DFT results

At the DFT-HSE06 level, Cd3ZnO4 (P-43m) (+0.5% biaxial strain in the (110) plane) shows a volume of 15.2 Å³/atom.

According to DFT-r2SCAN, AgAlSe2 (P-4m2) (+1.5% biaxial strain in the (001) plane) has a volume of 24.8 Å³/atom. Experimentally, unstrained AgAlSe2 (I-42d) has a volume of 23.83 Å³/atom (diffraction).

At the DFT-r2SCAN level, CdInPS (R3m) shows a volume of 25.6 Å³/atom.

According to DFT-PBEsol, orthorhombic CaAuAgSiGe (C222_1) has a volume of 19.1 Å³/atom.

At the HSE12s level, orthorhombic Sr2Ag2Al (Immm) shows a volume of 28.1 Å³/atom.

According to SG4, Cd2SnSiBi4 (I-42m) has a volume of 35.2 Å³/atom.

According to DFT (LDA), hexagonal CsScS2 (P6_3/mmc) (pressure: 1.5 GPa) has a volume of 23.5 Å³/atom.

According to DFT-HSE06, orthorhombic SrLuCo4Ge4 (Cmmm) has a volume of 15.9 Å³/atom.

According to DFT-r2SCAN, M'-YTaO4 (P2/c) (biaxial ε∥ = -1%, (010) plane) has a volume of 12.1 Å³/atom. In the lab, unstrained YTaO4 (P2/c) shows a volume of 12.22 Å³/atom (diffraction).

At the PET-OMAD-S (machine-learned potential) level, rhombohedral YTaN2 (R-3m) shows a volume of 11.9 Å³/atom.

At the DFT-PBEsol level, Ti5VNiPd (Pmm2) (+4.5% biaxial strain in the (100) plane) shows a volume of 15.4 Å³/atom.

According to DFT-PBEsol, ZrIrSb (F-43m) has a volume of 20.8 Å³/atom.

According to PET-OMat-S (machine-learned potential), Ta2ZrC3 (P4/nmm) has a volume of 11.8 Å³/atom.

According to MACE-MPA-0 (machine-learned potential), eta-AuSn4 (Ccce) (+1.6% uniaxial strain along [001]) has a volume of 26.3 Å³/atom. In the lab, unstrained AuSn4 (Aea2) shows a volume of 24.84 Å³/atom (diffraction).

At the DFT-PBEsol level, rhombohedral Ga5Al2P3Sb4 (R3m) shows a volume of 24.9 Å³/atom.

According to DFT-HSE06, cubic BaThF6 (Fm-3m) has a volume of 28.2 Å³/atom.

According to DFT-PBEsol, AgGa2Si5 (C2/m) has a volume of 15.9 Å³/atom.

According to DFT-PBEsol, orthorhombic V3Cr2W7 (Immm) has a volume of 14.2 Å³/atom.

According to PET-OMat-S (machine-learned potential), orthorhombic ZrAuAgZn (Imm2) has a volume of 18.0 Å³/atom.

At the r2SCAN+D3(BJ)-ATM level, Cs2BiOF5 (I4mm) shows a volume of 22.0 Å³/atom.

According to DFT-r2SCAN, rhombohedral CdHg6S7 (R3m) has a volume of 25.9 Å³/atom.

According to SevenNet-0 (machine-learned potential), trigonal BaHfSb2O8 (P-3m1) has a volume of 18.6 Å³/atom.

At the DFT-r2SCAN level, rhombohedral Rb4ZnSb2 (R-3m) shows a volume of 47.8 Å³/atom.

According to DFT-PBEsol, rhombohedral Pb4CdSe5 (R-3m) has a volume of 27.1 Å³/atom.

According to HSE03, tetragonal BaSr4Mg (P4/mmm) has a volume of 52.2 Å³/atom.

At the r2SCAN-L level, tetragonal Nb3Pt4 (I4/mmm) shows a volume of 16.8 Å³/atom.

At the DFT-r2SCAN level, tetragonal Y3CuNi2 (P4/mmm) shows a volume of 19.7 Å³/atom.

According to DFT-PBEsol, monoclinic ordered Mg0.4Zn0.6Se0.6S0.4 (Cm) has a volume of 22.4 Å³/atom.

According to DFT-PBEsol, PbSiO4 (I-4) has a volume of 18.0 Å³/atom.

At the PBEsol+D3(BJ) level, tetragonal AuCuGa2Se4 (I-4) shows a volume of 22.3 Å³/atom.

According to DFT-r2SCAN, monoclinic Cd3Hg3Se2S4 (Cm) has a volume of 26.8 Å³/atom.

According to MACE-MPA-0 (machine-learned potential), rhombohedral ordered Sn0.5Ge0.5S0.5Se0.5 (R3m) (pressure: 1 GPa) has a volume of 23.5 Å³/atom.